Computed values

When hexagonal intermetallic Sc3Ru2IrAl3 [P-62m] is calculated with SOGGA, the density of states within about 0.4 eV of the Fermi level is 0.647 states/eV per atom.

We ran r2SCAN+SOC on a neutral vacant selenium site (site 6 of 7) in trigonal TaW3SSe7 [P3m1] (supercell of 36 atoms) and found that its density of states within about 0.4 eV of the Fermi level is 0.200 states/eV per atom.

We ran r2SCAN+D4 on orthorhombic LuSeO3Cl (010) [Pnma] (10.2 Å thick film) and found that its ionization energy is 7.5 eV.

We ran r2SCAN meta-GGA on a neutral vacant barium site (4-fold site) in monoclinic intermetallic Ba3CuIn [C2/m] (supercell of 30 atoms) and found that its mean outward shift of the defect site's first shell of neighbours is 0.006 Å and its largest shift of a host atom is 0.741 Å.

We ran DFT (PBEsol) on the (100) surface of Sn2HgBi2 [P4/mbm] (8.6 Å film) and found that its surface energy is 0.3 J/m2.

We ran SCAN on In5Ga2As7 [P1] (remark: doubtful: the k-points may have missed a band edge, or a crossing of bands) and found that its calculated gap between filled and empty levels is 0.000 eV.

We ran v2-sregTM on tetragonal potassium azide and found that its calculated band gap is 4.3 eV.

We ran HSE06 hybrid DFT on rhombohedral cesium scandium sulfide CsScS2 (11-20) [R3m] (17.2 Å thick film) and found that its calculated smallest direct gap is 2.884 eV.

When vanadium incorporated on the zinc sublattice (site 2 of 4) in 8H-zinc monosulfide (on 1 of 24 sublattice sites) is calculated with SCAN0, the net spin moment of the cell is 3 μB and the largest spin moment on one atom is 2.550 μB.

We ran DFT (PBEsol) on tetragonal chromium tin oxide CrSnO4 (100) [I-4m2] (3.8 Å thick film) and found that its surface energy is 0.7 J/m2.

We ran TM on H substituting for O in ZrSiO4 [I41/amd] (1 in 24) and found that its net spin moment of the cell is 1 μB and its largest spin moment on one atom is 0.314 μB.

We ran r2SCAN meta-GGA on monoclinic K2YSbS4 [P2/m] and found that its lattice constant a is 7.051 Å, its lattice constant b is 4.041 Å and its lattice constant c is 7.658 Å.

We ran r2SCAN meta-GGA on tetragonal intermetallic Zr2PtGa2 [P4/mbm] and found that its lattice constant a is 6.513 Å, its lattice constant c is 4.201 Å, its density is 9.634 g/cm³, its mean distance to the nearest neighbour is 2.603 Å and its shortest distance between two atoms is 2.490 Å.

We ran HSE06 hybrid DFT on nickel incorporated on the iron sublattice in tetragonal YFe2SiP [I4mm] (on 1 of 10 sublattice sites) and found that its density of states within about 0.4 eV of the Fermi level is 0.312 states/eV per atom.

When a neutral vacant zinc site in monoclinic magnesium cadmium zinc oxide MgCd2ZnO4 [P2/m] (32-atom cell, chemical potentials of the pure elements) is calculated with DFT-LDA (remark: doubtful: it includes the strain energy of another functional's geometry), the defect formation energy is 4.5 eV.

When P substituting for N (site 4 of 5) in Hf8CN5 [P1] (1 in 10) is calculated with BEEF-vdW, the density of states within about 0.4 eV of the Fermi level is 0.479 states/eV per atom.

When germanium incorporated on the aluminum sublattice in cubic aluminium orthovanadate [F-43m] (with 12.5% germanium) is calculated with EV93, the net spin moment of the cell is 1.001 μB and the largest spin moment on one atom is 0.226 μB.

We ran HISS on Sr2SnO4 [P42/ncm] and found that its calculated widest gap near the Fermi level is 5.824 eV and its calculated gap between filled and empty levels is 5.824 eV. When Sr2SnO4 (Cmce) is measured, the optical gap is 4.6 eV (roughly, at an unstated temperature, by optical absorption).

We ran r2SCAN meta-GGA on neutral interstitial oxygen in orthorhombic Al2NP [Pmn21] (32-atom cell, chemical potentials of the pure elements) and found that its defect formation energy is -2.6 eV.

We ran vdW-DF2 on trigonal Cd3STe2 [P3m1] and found that its calculated gap between filled and empty levels is 0.000 eV.

When antimony incorporated on the tellurium sublattice in monoclinic AuCuTeSe3 [P21/m] (on 1 of 4 sublattice sites) is calculated with HSE06 hybrid DFT (remark: doubtful: it includes the strain energy of another functional's geometry), the substitution energy is 0.9 eV.

We ran DFT (PBEsol) on a neutral vacant yttrium site in cubic intermetallic Mg2YAu [F-43m] (32-atom cell, chemical potentials of the pure elements) (remark: doubtful: a reported test of magnetic order or of stability may not show what is said of it) and found that its defect formation energy is -0.4 eV.

We ran r2SCAN meta-GGA on tetragonal rubidium technetium oxide Rb3TcO4 [I-42m] and found that its energy of formation is -1.7 eV/atom.

We ran r2SCAN meta-GGA on monoclinic intermetallic MnFe3PtNi3 [Cm] (remark: not the ground state) and found that its density of states within about 0.4 eV of the Fermi level is 0.827 states/eV per atom, its spin polarisation near the Fermi level is -65.08 % and its largest spin moment on one atom is 3.708 μB.